Crystal  Symmetry  Case  Functional  Result  experiment
LiInS2  #227  -  HSE06  calculated band gap 2.65 eV  LiInS2 (Pna21): band gap 3.56 eV (295 K, optical transmittance)
NaAgTiSe3  #162  -  G0W0@r²SCAN  lifetime of electrons 15 eV above the conduction bottom by G0W0 0.48 fs  -
GeS  #166  -  HSE06, on the structure from r²SCAN+rVV10  electronic permittivity in HSE06 11.84  GeS (Pnma): electronic permittivity 14.8 (along c)
2H-LiNbSe2  -  temperature: 300  HSE06  lattice thermal conductivity along c at 300 K by the Boltzmann equation in HSE06 2.51 W/(m K)  -
Na2AuP  #63  temperature: 300  r2SCAN  lattice thermal conductivity in its best direction at 300 K by the Boltzmann equation in r2SCAN 1.46 W/(m K); mean lattice thermal conductivity with one isotope of each element at 300 K by the Boltzmann equation in r2SCAN 1.37 W/(m K); share of the heat-carrying phonons' scattering that is by four-phonon collisions at 300 K by the Boltzmann equation in r2SCAN 18.2 %; free path beyond which half of the heat is carried at 300 K by the Boltzmann equation in r2SCAN 5.7 nm; lattice thermal conductivity along a at 300 K by the Boltzmann equation in r2SCAN 1.41 W/(m K); lattice thermal conductivity along b at 300 K by the Boltzmann equation in r2SCAN 1.23 W/(m K)  -
B8 AlP  -  -  r2SCAN  bulk modulus 114 GPa  AlP (F-43m): bulk modulus 95 GPa
Ta2VSi6  #21  -  revTPSS  density 7.84 g/cm³; states at Fermi level 0.42 per eV per atom  -
GdNb3O6  P6322  -  HSE06  calculated least direct gap 2.15 eV; calculated band gap with spin-orbit coupling 2.05 eV  -
Y2Te7  #63  -  rev-vdW-DF2  density 6.48 g/cm³; energy above competing phases 19 meV/atom; states at Fermi level 0.31 per eV per atom  -
NiCuBe6  #225  -  r2SCAN  volume 8.6 Å³/atom  -
Ga5P3Se3  #26  (210) surface  r²SCAN+rVV10  surface energy 0.76 J/m2  -
BiCuTeSe  #160  temperature: 300, bands: hse06  Boltzmann transport at a constant relaxation time (r²SCAN's bands fitted to HSE06's, with spin-orbit coupling)  Seebeck coefficient without doping at 300 K -108 μV/K  -